GaAlP2 (space group P-4m2), +0.5% biaxial strain in the (001) plane by SevenNet-l3i5 (machine-learned potential) -> cell volume per atom 20.9 Å³/atom
Cd4SSeTe2 (space group No. 6), under an applied pressure of 1.5 GPa by GGA-PBE -> calculated bandgap 0.39 eV
PbGe2SiO8 (space group No. 5), uniaxial [100] strain of +1%, laterally clamped by GGA-PBE (remark: doubtful) -> directional harmonic mean hole mass ⟨1/mh*⟩⁻¹ 4.451 m₀
silver copper chloride AgCuCl2 (space group No. 160), under an applied pressure of 3 GPa by GGA-PBEsol -> cell volume per atom 20.1 Å³/atom
strontium copper antimonide SrCuSb (space group No. 194), under uniaxial strain of -2% in the [0001] direction by revPBE -> cell volume per atom 27.1 Å³/atom
InGaSSe (space group No. 8) by PBE+D3(BJ) -> formation energy from the elements -0.55 eV/atom
lithium hafnium tungsten oxide Li2HfWO6 (space group No. 146) by GGA-PBE (remark: doubtful) -> effective mass of electrons 1.26 m₀
GeSi3 (space group No. 160), under biaxial strain of -3% in the (0001) plane by r2SCAN+rVV10 -> cell volume per atom 19.7 Å³/atom
Al2Ga2SbBi3 (space group No. 6) by GGA-PBEsol -> cell volume per atom 26.5 Å³/atom
IrO2 (space group P42/mnm), +2% uniaxial strain along [001] by DFT-LDA -> cell volume per atom 10.3 Å³/atom; vs observed: unstrained IrO2 (P42/mnm): volume = 10.68 Å³/atom (diffraction)
hafnium molybdenum oxide HfMoO5 (space group No. 31), under an applied pressure of 2 GPa by GGA-PBE -> calculated bandgap 0.63 eV
3R-CuInO2, under biaxial strain of +2% in the (0001) plane by GGA-PBE -> cell volume per atom 14.5 Å³/atom; vs observed: unstrained CuInO2 (R-3m): volume = 13.60 Å³/atom (diffraction)
hexagonal NbSi2, under uniaxial strain of +3% in the [1-100] direction by PET-OMat-S (machine-learned potential) -> ΔE vs. the undeformed cell 11.21 meV per atom, σ (uniaxial, tension positive) 7.765 GPa
ZrSn3C4 (space group P-43m) by GGA-PBEsol -> static dielectric constant 16.2
strontium tin manganese oxide Sr2SnMnO6 (space group No. 164) by GGA-PBE (remark: not the ground state) -> maximum spin magnetic moment on a single atom 2.838 μ_B
rhenium germanide ReGe2 (space group No. 12) by PET-MAD-S 1.6 (machine-learned potential) -> bulk modulus K 136 GPa